At the PBEsol level, a neutral Se-site vacancy in cubic ordered PuSe₀.₂₅S₀.₇₅ (Pm3̄m, cubic) (32-atom simulation cell) shows a mean outward shift of the defect site's first shell of neighbours of -0.173 Å and a largest shift of a host atom of 0.173 Å. At the r2SCAN+rVV10 level, a neutral B-site vacancy in orthorhombic MgB₂C₂ (Pnnm, orthorhombic) (60-atom simulation cell) (remark: doubtful) shows a calculated widest gap near the Fermi level of 0.458 eV. According to r2SCAN, a neutral Ga-on-As antisite (site 1 of 6) in Ga6AlAs6Sb (R3m) (42-atom cell) has a mean outward shift of the defect site's first shell of neighbours of -0.030 Å and a largest shift of a host atom of 0.059 Å. According to HSE12s, the (110) surface of FePd2Zn (P4/mmm) (7.8 Å film) (remark: doubtful: it includes the strain energy of another functional's geometry) has a surface energy of 1.35 J/m2. At the WC level, tetragonal Ti₂Pd₂InBi (I4̄2d, tetragonal) (remark: doubtful: it includes the strain energy of another functional's geometry) shows a formation energy of -0.37 eV/atom. At the PET-OMat-S (machine-learned potential) level, the (110) surface plane of tetragonal Ca₂LaY (P4mm, tetragonal) (t_film = 7.9 Å) shows a surface energy of 0.55 J/m2. According to HSE06, the (0001) surface of RhZn2Ga (P63/mmc) (7.9 Å film) has a work function of 4.17 eV. At the PBEsol level, tetragonal V₄FeGe₃ (I4/mcm, tetragonal) shows a formation energy of -0.38 eV/atom. According to HSE06, orthorhombic SrFe₂NAs (Cmcm, orthorhombic) has a density of states within about 0.4 eV of the Fermi level of 0.447 states/eV per atom. According to HSE06, a Nb substitutional on vanadium (next to 4 Ti and 4 V) in cubic TiV₂Ir (F4̄3m, cubic) (1-in-16 replacement) has a substitution energy of 0.30 eV. At the PBEsol level, the (010) surface plane of monoclinic Ag₂Al (Cm, monoclinic) (t_film = 8.7 Å) shows a work function of 4.31 eV. At the HSE06 level, BaAl4S7 (Pmn21) shows a lattice constant a of 14.98 Å, a lattice constant b of 6.264 Å and a lattice constant c of 5.916 Å. Measurements on it find a = 14.814, b = 6.218, c = 5.891 Å (293 K, diffraction, on the paper's own axes). At the PBEsol level, the (112̄0) surface plane of rhombohedral GaAl₃BAs₅ (R3m, rhombohedral) (t_film = 5.8 Å) shows a surface energy of 0.66 J/m2. At the mBEEF level, the (112̄0) surface plane of trigonal SrCa₂N₂ (P3̄m1, trigonal) (t_film = 9.8 Å) (remark: doubtful: it includes the strain energy of another functional's geometry) shows a surface energy of 1.06 J/m2. According to r2SCAN, tetragonal MgLa₂Cu₃Zn₄ (P4̄m2, tetragonal) has a lattice constant a of 4.183 Å and a lattice constant c of 10.97 Å. According to rev-vdW-DF2, orthorhombic Hf₆CuZn₅ (Immm, orthorhombic) has a density of states within about 0.4 eV of the Fermi level of 0.679 states/eV per atom. According to DSH, Lu2ScAlO6 (C2/m) has a calculated widest gap near the Fermi level of 6.809 eV and a calculated gap between filled and empty levels of 6.809 eV. According to r2SCAN, a Cd substitutional on Al in 211 MAX phase Nb₂AlC (1-in-8 replacement) has a density of states within about 0.4 eV of the Fermi level of 0.364 states/eV per atom. According to r2SCAN, monoclinic La₃Rh₁₈Ga₂Si₁₀ (C2, monoclinic) (pair arrangement: intermediate) has a lattice constant a of 10.42 Å, a lattice constant b of 12.13 Å, a lattice constant c of 8.044 Å and a shortest distance between the two Ga atoms of 3.808 Å. At the PBEsol level, the (101̄0) surface plane of hexagonal Be₂Ru (P6₃/mmc, hexagonal) (t_film = 3.7 Å) shows a density of states within about 0.2 eV of the Fermi level of 0.666 states/eV per atom. At the r2SCAN level, monoclinic Au₃Cu₁₂Zn₁₀Ag₂ (C2/m, monoclinic) (two solute atoms near each other) shows a shortest distance between the two Ag atoms of 2.677 Å. At the r2SCAN+rVV10+SOC level, Pb substituting for Ag in CaYAgCu (F-43m) (1 in 8) shows a density of states within about 0.4 eV of the Fermi level of 0.630 states/eV per atom. At the HISS level, a neutral Y vacancy (site 1 of 2) in Y3Ag2Si4 (C2/m) (27-atom cell) shows a density of states within about 0.4 eV of the Fermi level of 0.261 states/eV per atom. At the r2SCAN+SOC level, the (110) surface plane of triclinic PdAg₂GaF₆ (P1̄, triclinic) (t_film = 12.9 Å) (remark: doubtful: the cells may differ in a second way, such as a distortion that only some of them made, so their differences needn't come from the stated change) shows a work function of 6.24 eV.